We ran HISS on AuCoO2 (R-3m, no. 166) and found that its theoretical electronic band gap is 1.81 eV.
When SrBi2HfO6 (R3) is calculated with HISS, the theoretical electronic band gap is 4.88 eV.
When Ca6Ge2O (Fm-3m, no. 225) is calculated with HSE06 hybrid DFT, the theoretical electronic band gap is 0.81 eV.
When Zn2GeTe4 (I-42m, no. 121) (uniaxially strained by +1.5% along [100], zero transverse strain) is calculated with MACE-MPA-0+D3(BJ) (machine-learned potential), the total energy per atom referenced to zero strain is 0.847 meV per atom and the uniaxial normal stress (compression negative) is 0.606 GPa.
We ran DFT-LDA on Fe6ZnSi (P4/mmm, no. 123) (remark: doubtful: it relaxed to a cell whose proportions differ from the given one's by over 8%) and found that its average volume per atom is 10.4 Å^3/atom.
We ran HSE03 on Si4GeC3 (P-43m) (+1.6% biaxial strain in the (001) plane, other dimensions held) and found that its theoretical electronic band gap is 0.00 eV.
We ran Vashishta (force field) on 6H-SiC ((11-20)-plane biaxial strain: +1%) and found that its average volume per atom is 10.4 Å^3/atom. Measurements on unstrained SiC (6-layer polytype, P63mc) find a volume of 10.36 Å³/atom (diffraction).
We ran r2SCAN meta-GGA on Ag2CdO4 (I41/a) (remark: without LO-TO splitting) and found that its highest phonon wavenumber at q = 0 (without LO–TO splitting) is 612 cm⁻¹.
We ran DFT (PBEsol) on BaCaLi2P2 (P-3m1, no. 164) (remark: doubtful) and found that its average ε_∞ is 9.216 and its long-wavelength refractive index n_∞ averaged over polarisation directions is 3.036.
We ran DFT (PBEsol) on Au2Ga2Te3Se (C2, no. 5) and found that its softest optical mode frequency at q = 0 (negative if unstable) is 14.85 cm⁻¹.
When Ba3In2O6 (I4/mmm, no. 139) is calculated with HSE06 hybrid DFT, the average volume per atom is 17.3 Å^3/atom. Measurements on Ba3In2O6 (I4/mmm) find a volume of 17.33 Å³/atom (diffraction).
When Hg3Al3S3IBr2 (P31m, no. 157) is calculated with DFT-LDA (remark: doubtful: it includes the strain energy of another functional's geometry), the formation energy from the elements is -0.80 eV atom⁻¹.
When Cu4PtAl5 (P4/mmm, no. 123) is calculated with r2SCAN meta-GGA, the average volume per atom is 13.3 Å^3/atom.
When YLiSTe (R-3m, no. 166) is calculated with HSE06 hybrid DFT, the theoretical lowest direct band-gap energy E_dir is 3.217 eV.
We ran DFT-LDA on Ba2CN2Cl2 (C2/m) and found that its formation energy from the elements is -1.99 eV atom⁻¹.
We ran MS-PBEl on Ag2LuGaSe2Te2 (C2, no. 5) and found that its theoretical electronic band gap is 0.99 eV.